[LDA] cubic AuInSn (F-43m, No. 216), Ga(In) defect, sublattice concentration 1/8 (remark: doubtful: it includes the strain energy of another functional's geometry): substitutional energy = 0.14 eV
[SOGGA] beta-LaYbS3: cell volume per atom = 22.6 Å³ per atom [experiment: volume = 23.58 Å³/atom (diffraction)]
[optB86b-vdW] Ti3NbGe5Si3 (P2), Zn substituting for Ge (next to 4 Ge, 1 Nb, 5 Si and 4 Ti), 1 in 15: mean density of states in a window of roughly ±0.4 eV centred on EF = 0.369 states/eV per atom
[PET-MAD-S 1.6+D3(BJ) (machine-learned potential)] orthorhombic RbKMg6Cd2P6 (Fmm2, No. 42): shear modulus (VRH average) = 19.05 GPa, polycrystalline Young's modulus (Hill) = 48.08 GPa, maximum zone-centre vibrational frequency of the computational cell = 403.5 cm-1, ΔE_mix vs. Pmm2 KMg3CdP3 and Pmm2 RbMg3CdP3 = 0.694 meV atom⁻¹, Poisson's ratio νH in the Hill approximation = 0.262, longitudinal acoustic velocity (polycrystalline average) = 4.438 km/s